Calculated properties

- rhombohedral GePb2C2 [R3m, No. 160]: MS2 density of states within about 0.2 eV of the Fermi level 0.193 states/eV per atom
- AlB12C2 [R-3m]: PBEsol formation energy -0.04 eV/atom
- cubic SrF2 [Fm-3m], -1.6% biaxial strain in the (110) plane: GW (G0W0@PBE) calculated band gap 10.22 eV
- monoclinic ordered Mg0.5Zn0.5O [C2/m, No. 12], +3% (001) biaxial strain, out-of-plane dimension fixed: rigid-ion Morse (force field) energy relative to the unstrained cell 19.95 meV/atom, mean in-plane stress, positive in tension 10.53 GPa
- rhombohedral MoW6 [R-3, No. 148], +4.5% (0001) biaxial strain, out-of-plane dimension fixed: PBE energy relative to the unstrained cell 124.0 meV/atom, mean in-plane stress, positive in tension 24.80 GPa
- hexagonal LiK5Se3 [P-62m, No. 189]: HSE06 calculated band gap 2.29 eV
- monoclinic RuPdSi2 [P2_1/m, No. 11], (001) in-plane biaxial strain of -1%: PBE energy relative to the unstrained cell 2.885 meV/atom, mean in-plane stress, positive in tension -3.137 GPa
- monoclinic TiSiC2 [Cm, No. 8], at a pressure of 3 GPa: r2SCAN calculated band gap 1.21 eV
- Ge: PBE volume 24.2 Å³/atom; vs measured: volume 22.63 Å³/atom (298 K, diffraction)
- monoclinic In8TeSSe6 [Cm, No. 8], (100) in-plane biaxial strain of -0.8%: r²SCAN+D3(BJ) mean electron effective mass 0.13 m_e
- orthorhombic TiZr2HfS8 [Pmm2, No. 25]: AM05 net magnetic moment 0.01 μB/atom
- monoclinic ordered Si2.5Ge0.5N4 [Cc, No. 9]: PBE+D3(BJ) hole mass (harmonic mean over directions) 1.460 m_e
- tetragonal Ni2MnSb [P4_2/mmc, No. 131]: LDA (remark: not the ground state) density of states within about 0.4 eV of the Fermi level 0.691 states/eV per atom, spin polarisation near the Fermi level -10.73 %, largest spin moment on one atom 3.395 μB, energy relative to the Fm-3m order 177.3 meV/atom
- ZrCo2 [Fd-3m], on the lattice of TiCo2: PBEsol density of states at the Fermi level 1.072 states/eV per atom
- MgZnSeTe [Pmm2], +1.5% biaxial strain in the (001) plane, other dimensions held: PBEsol (remark: without LO-TO splitting) highest zone-center phonon frequency 272 cm-1
- L12 Au3Ni [Pm-3m, No. 221]: RPBE (remark: doubtful) density of states within about 0.2 eV of the Fermi level 0.641 states/eV per atom, mean Fermi velocity 4.942 10⁵ m/s
- cubic Hg2Pt2O7 [Fd-3m, No. 227], -1% strain applied along the [001] axis: PET-OMAD-S (machine-learned potential) volume 11.9 Å³/atom
- ZnTe [R3m]: PBEsol volume 27.9 Å³/atom; vs measured: ZnTe (F-43m): volume 28.08 Å³/atom (diffraction)
- tetragonal W2Nb [I4/mmm, No. 139]: PBE elastic Debye temperature 357.6 K
- TiSiO4 [P-421m]: PBE mean electron effective mass 2.17 m_e
- K2AgVTe4 [Fddd]: AM05 mean electron effective mass 1.41 m_e
- B2NAs [P-4m2], -1% biaxial strain in the (110) plane: PBEsol (remark: doubtful: differences from other cells or methods may come from unequal k-meshes, smearings or other settings; without LO-TO splitting) highest zone-center phonon frequency 841 cm-1
- rhombohedral Co3Pt2Si10 [R-3m, No. 166]: r2SCAN formation energy -0.42 eV/atom
- InSe [R3m], +1.5% biaxial strain in the (0001) plane, other dimensions held: PBE+D3(BJ) lowest optical phonon at the zone centre (negative if imaginary) 38.56 cm⁻¹